C6H12O4·H2O (C2): theory against experiment

Volume. Calculations give 7.664 Å³/atom with rVV10, 7.453 Å³/atom with PET-OMat-S+D3(BJ) (machine-learned potential), 7.66 Å³/atom with HSE06+D3(BJ) and 7.45 Å³/atom with r2SCAN+rVV10. Experiment gives 7.92 Å³/atom (296 K, diffraction).